Calculated properties

## CaZr₂Pt₃ (space group P4/mmm)
MACE-MPA-0 (machine-learned potential) results
volume: 20 Å³/atom

## Ta₃Al₂ (space group P4/mbm)
PET-MAD-S 1.6 (machine-learned potential) results
lowest optical phonon at the zone centre (negative if imaginary): 82.14 cm⁻¹

## Ti₄FeNi (space group P4/mmm)
AM05 results
density of states within about 0.2 eV of the Fermi level: 0.905 states/eV per atom

## SnTi₂S₂Se₄ (space group C2)
HSE06+D3(BJ) results
lowest optical phonon at the zone centre (negative if imaginary): 45.72 cm⁻¹

## LaTiNi₂ (space group Amm2)
optB86b-vdW results
remark: doubtful: the average over energy may be far from the value at the Fermi level itself, and can even change the other way
density of states within about 0.2 eV of the Fermi level: 1.081 states/eV per atom

## Ag8SeF6 (space group R-3)
PBEsol results
density of states within about 0.4 eV of the Fermi level: 0.217 states/eV per atom
shear modulus (Hill average): 10.71 GPa
Young's modulus (Hill average): 29.52 GPa
elastic constant C11: 43.50 GPa
elastic constant C12: 29.65 GPa
elastic constant C13: 50.05 GPa

## CdHfF₆ (space group Fm3̄m)
r2SCAN+D3(BJ) results
static permittivity: 6

## ZrTaRh₂ (space group P4/mmm)
r²SCAN results
remark: without LO-TO splitting
top optical phonon: 189 cm-1

## BaPtF6 (space group R-3m)
LDA+SOC results
theoretical band gap: 2.2 eV

## TiVSi (space group P4/nmm)
HISS results
lowest optical phonon at the zone centre (negative if imaginary): 178.7 cm⁻¹

## Hf₂NbSe₆ (space group R3̄)
HSE06+D3(BJ) results
volume: 22 Å³/atom

## ordered Sn₁.₅Ge₀.₅C (space group Imm2)
HSE06 results
theoretical band gap: 0.0 eV

## HfZr₂MoN₄ (space group P6̄m2)
PET-MAD-S 1.6 (machine-learned potential) results
shear modulus (Hill average): 155.4 GPa
Young's modulus (Hill average): 381.7 GPa
elastic constant C11: 450.1 GPa
elastic constant C12: 131.1 GPa
elastic constant C13: 113.9 GPa
elastic constant C33: 487.9 GPa

## HfSn2GeO8 (space group Imm2)
LAK results
hole mass (harmonic mean over directions): 1.586 m_e

## B2 NiMn, under uniaxial strain of +1.5% in the [001] direction
LAK results
volume: 13 Å³/atom
expt.: unstrained NiMn (Pm-3m): volume 13.23 Å³/atom (diffraction)

## Ca2Zn4Si3Ge (space group Amm2)
r²SCAN results
density of states within about 0.4 eV of the Fermi level: 0.203 states/eV per atom
highest zone-centre vibration of the computed cell: 441.2 cm⁻¹

## Ta2NbWCu2 (space group Cmmm)
r²SCAN results
density: 13.55 g/cm³
mean distance to the nearest neighbour: 2.718 Å
lattice constant a: 4.404 Å
lattice constant b: 13.10 Å
lattice constant c: 3.252 Å
mean distance from the Cu site to its 14 nearest neighbours: 2.910 Å

## PbSnSSe (space group R3m), at a pressure of 2 GPa
N12 results
volume: 26 Å³/atom

## PdSi₂P₃ (space group Imm2), with the lattice vectors of NiSi₂P₃
r²SCAN results
density of states within about 0.2 eV of the Fermi level: 0.120 states/eV per atom
Drude plasma energy (mean over directions): 2.286 eV
resistivity times mean free path, ρλ (mean over directions): 53.57 10⁻¹⁶ Ω m²

## W3Zn2CdIn6 (space group Fmmm)
vdW-DF3-opt2 results
volume: 18 Å³/atom

## ordered Hf₀.₅Zr₀.₅PtS₃Se (space group Cm)
rev-vdW-DF2 results
energy of formation: -1.1 eV/atom

## Sc₂NiAl (space group P4/mmm)
vdW-DF2 results
volume: 18 Å³/atom

## ScSCl (space group Pmmn)
PET-OMat-S+D3(BJ) (machine-learned potential) results
volume: 23 Å³/atom

## rutile GeO2 (space group P42/mnm), +5.4% shear strain between [001] and [100]
SOGGA results
lowest optical phonon at the zone centre (negative if imaginary): 146.2 cm⁻¹
mean electronic relative permittivity: 4.398
long-wavelength refractive index (mean over directions): 2.097
expt.: unstrained GeO2 (P42/mnm): electronic permittivity 4.4 (along c); unstrained GeO2 (tetragonal, rutile, P42/mnm): refractive index 2.05